We ran PBEsol+D3(BJ) on N [No. 15] (pressure: 8 GPa) and found that its volume is 12 Å³ per atom.
We ran DFT (PBEsol) on Ag1 Bi1 S1 [No. 62] and found that its volume is 27 Å³ per atom.
When unstrained ZnS (F-43m) is measured, the volume is 19.78 Å³/atom (diffraction). We ran DFT (PBEsol) on zinc-blende ZnS [F-43m] (+0.8% biaxial strain in the (110) plane) and found that its volume is 19 Å³ per atom.
We ran r2SCAN+D3(BJ) on Br2 Sr2 Te1 [No. 166] (under uniaxial strain of +1.5% in the [0001] direction) and found that its volume is 37 Å³ per atom.
We ran r2SCAN+rVV10 on ordered Ge0.4Si0.6 [No. 166] and found that its volume is 21 Å³ per atom.
We ran DFT (r2SCAN) on ordered Ba0.5Sr0.5CuSi [No. 164] and found that its volume is 24 Å³ per atom.
We ran DFT (PBEsol) on B1 In3 Sb4 [No. 121] and found that its volume is 29 Å³ per atom.
When Si1 Ta1 Ti1 [No. 69] is calculated with hybrid DFT (HSE06), the volume is 16 Å³ per atom.